HSE06 gives rhombohedral lead hafnate (R$\bar{3}$) a calculated E$_{gap}$ of 3.93 eV. As measured, PbHfO3 (perovskite, Pbam) has a band gap of 3.4 eV (optical measurement).
PBEsol predicts that a (001) film of Sr2TcO4 (about 13 Å thick, with Ca for the outermost Sr) has a calculated E$_{gap}$ of 0.00 eV.
TASK predicts that an ultrathin sheet of rhombohedral Bi$_{2}$Se$_{2}$Te (R3m) (1-layer) has a calculated E$_{gap}$ of 1.74 eV. Experimentally, bulk Bi2Se2Te (alloy, R-3m) has a band gap of 0.25 eV (ARPES at 10-80 K).
HSE12s predicts that the (010) facet of orthorhombic intermetallic WPt$_{5}$ (Cmmm) (5.9 Å thick film) has a calculated E$_{gap}$ of 0.00 eV.